DFT results

β-BeO, under uniaxial strain of -1% in the [001] direction by r2SCAN0 → calculated E_gap 10.4 eV [experiment: unstrained BeO (wurtzite, P63mc): band gap 10.59 eV]
HgLiFrTeSe (C222_1) by DFT-HSE06 → calculated E_gap 1.5 eV
VCoGe (P63/mmc), -2.4% biaxial strain in the (0001) plane by DFT-PBEsol (remark: without LO-TO splitting) → highest optical phonon frequency at Γ 336 1/cm
HgCd2MgS2Se2 (Pm) by DFT-r2SCAN (remark: doubtful) → hole effective mass m_h* harmonically averaged over directions 0.329 m_0
LiSrAs (P-6m2) by SevenNet-l3i5 (machine-learned potential) → minimum optical phonon frequency ω_min at the Γ point (imaginary modes negative) 74.81 1/cm
Ni6Zr2HfSc3 (C2/m) by HISS → DOS within ~0.4 eV of E_F 0.476 states/eV per atom
wurtzite CdTe (P63mc) by AM05 → average volume per atom 35 Å3/atom [experiment: CdTe (F-43m): volume 34.01 Å³/atom (diffraction)]
ZnCuPb2O4 (P4/mmm) by vdW-DF-cx → DOS within ~0.2 eV of E_F 0.116 states/eV per atom
Cd2GeSiAs4 (I-4) by DFT-PBEsol (remark: without LO-TO splitting) → highest optical phonon frequency at Γ 371 1/cm
Zn3Cd3S2Se4 (P3m1) by Stillinger-Weber (force field) → minimum optical phonon frequency ω_min at the Γ point (imaginary modes negative) 36.50 1/cm
NbSe4 (P4/mcc) by DFT-r2SCAN → formation energy from the elements -0.6 eV atom⁻¹
V3Nb5 (P4/mmm), on the lattice of V3Mo5 by DFT-r2SCAN → nearest-neighbor distance averaged over all atoms 2.638 Å, average distance from the Nb site to its 8 nearest neighbors 2.687 Å